We ran rVV10 on tetragonal yttrium nickel borocarbide in I4/mmm and found that its volume is 11.1 A^3/atom. We ran PET-OMat (a learned potential that was trained on PBE), at its own relaxed structure and not DFT's on antifluorite dilithium telluride and found that its volume is 23.0 A^3/atom. Experimentally, it has a volume of 22.93 Å³/atom (diffraction). We ran B3LYP on orthorhombic Sr4V2O4(Se2O5)(SeO3)4 in Fdd2 and found that its volume is 16.2 A^3/atom. In the lab, Sr4V2O4(Se2O5)(SeO3)4 (Fdd2) shows a volume of 14.90 Å³/atom (296 K, diffraction). When HoMnO3 in P63cm is calculated with revPBE+D3, the volume is 12.3 A^3/atom. In the lab, HoMnO3 (P63cm) shows a volume of 12.43 Å³/atom (diffraction).